DFT results

1. ScInAl2O6 (Cm, monoclinic): MACE-MPA-0 (machine-learned potential) atomic volume 11.8 Å^3/atom
2. SnPb3Te2Se2, atomically thin sheet: WC (remark: doubtful) VBM depth below vacuum 4.24 eV
3. InAl2P3, (010) film, about 12 Å thick ({110} on the underlying cubic axes), with Sb for the outermost P: HSE06@PBE VBM depth below vacuum 4.79 eV
4. L12 LiAl3(111), film thickness 7.0 Å: PBE+D3(BJ) (remark: doubtful: it includes the strain energy of another functional's geometry) surface energy per unit area 1.11 J/m^2
5. Sn2Ge2SSe3 (Pm): HSE06@PBE calculated minimum direct energy gap 1.313 eV
6. Ti2Sn2AsSe7 (Cm), close pair: PBE+D3(BJ) d_min(As–As) 2.514 Å
7. Sb2SeTe2, neutral Sb vacancy (next to 3 Se and 3 Te) in a sheet, 35-atom cell, from the pure elements: DFT-PBEsol (remark: doubtful) formation enthalpy 1.61 eV
8. ordered InP0.5As0.5 (R3m, rhombohedral), neutral indium-site vacancy (V_In) (next to 1 As and 3 P), supercell size: 28 atoms, reference: pure elements: DFT (LDA) (remark: doubtful: it includes the strain energy of another functional's geometry) formation enthalpy 4.49 eV
9. orthorhombic ZnGeN2(100) (Pna21, orthorhombic), film thickness 10.9 Å: DFT-PBE electron affinity χ 4.37 eV
10. Zn2SeS (P-4m2): DFT (LDA) (remark: doubtful: it includes the strain energy of another functional's geometry) formation energy referenced to the F-43m phases of ZnSe and ZnS 10.03 meV/atom
11. CaMnSi(100) (P4/nmm, tetragonal), film thickness 9.8 Å: DFT (LDA) (remark: doubtful: it includes the strain energy of another functional's geometry) surface energy per unit area 1.44 J/m^2
12. epsilon-InSe (P-6m2): PBE+D3(BJ) lattice parameter along the a axis 4.024 Å, cell length c 16.56 Å [measured: a = 4.005, c = 16.64 Å (X-ray diffraction)]
13. ZrVS4, atomically thin sheet: DFT-PBE work function 5.75 eV
14. Ga5AlPN5 (Cm, monoclinic): DFT-PBEsol density 5.290 g/cm^3, mean nearest-neighbor separation 1.971 Å, lattice parameter along the a axis 12.14 Å, lattice parameter b 3.272 Å, cell length c 7.817 Å, angle between the a and c axes of the conventional cell 105.4 deg
15. chalcopyrite CdSiAs2 (I-42d): DFT-PBEsol calculated band gap 0.59 eV [measured: band gap 1.55 eV (chalcopyrite, at Γ)]
16. L12 TiZn3(111), film thickness 4.5 Å: DFT-PBEsol near-Fermi-level density of states (DOS, window half-width ≈ 0.2 eV) 0.745 states/eV per atom